With HSEsol, we obtain for Fe2PtAl3 in P4/mmm (+1% uniaxial strain along [100]) a total magnetic moment per atom of 0.01 μB per atom.
Calculations on FePt3Cu2 in P4/mmm with WC yield a total magnetic moment per atom of 0.66 μB per atom.
Calculations on Pt3Ir2Co5 in P3m1 (+0.75% biaxial strain in the (0001) plane) with GGA-PBEsol yield a total magnetic moment per atom of 0.96 μB per atom.
With PBEsol+SOC, we obtain for LiMnAu₂ in Fm-3m (spins up-up-down-down) a total magnetic moment per atom of 0.00 μB per atom.
With DFT-LDA, we obtain for Mn₂MoN in P-6m2 a total magnetic moment per atom of 0.07 μB per atom.
With GGA-PBEsol, we obtain for K2MnCl4Br2 in I4/mmm a total magnetic moment per atom of 0.33 μB per atom.
Calculations on CoPt₄ in R-3m (spins 120° spiral) with DFT-LDA yield a total magnetic moment per atom of 0.00 μB per atom.
Calculations on TiCoCu in I4mm (+2.4% biaxial strain in the (001) plane, other dimensions held) with r2SCAN meta-GGA yield a total magnetic moment per atom of 0.24 μB per atom.
With M08-SO, we obtain for BaFeTeO6 in P312 a total magnetic moment per atom of 0.22 μB per atom.
With HLE17, we obtain for UMn2Ge2 in I4/mmm (remark: doubtful) a total magnetic moment per atom of 0.73 μB per atom. Experiment gives UMn2Ge2 (I4/mmm) a net moment of 1.2 μB/atom (roughly, at a low temperature, by pulsed-field magnetisation, on a single crystal).
Calculations on Mo₂ZrSnS₈ in Amm2 with r2SCAN+D3(BJ) yield a total magnetic moment per atom of 0.05 μB per atom.
With r2SCAN meta-GGA, we obtain for CrRuP in Pnma (+0.8% biaxial strain in the (001) plane) a total magnetic moment per atom of 0.00 μB per atom.
With PBEsol+SOC, we obtain for Ni₂SiO₄ in Fd-3m (at 10 GPa) a total magnetic moment per atom of 0.57 μB per atom.
With GGA-PBEsol, we obtain for FeSnPb in Ima2 (on the lattice of RuSnPb) a total magnetic moment per atom of 0.65 μB per atom.
Calculations on Co2PdPt4 in I4mm (on the lattice of Co2PdNi4) with GGA-PBEsol yield a total magnetic moment per atom of 0.53 μB per atom.
With SOGGA, we obtain for Ru₆CoNi₃ in P4mm (-3.6% biaxial strain in the (001) plane, other dimensions held) (remark: doubtful) a total magnetic moment per atom of 0.08 μB per atom.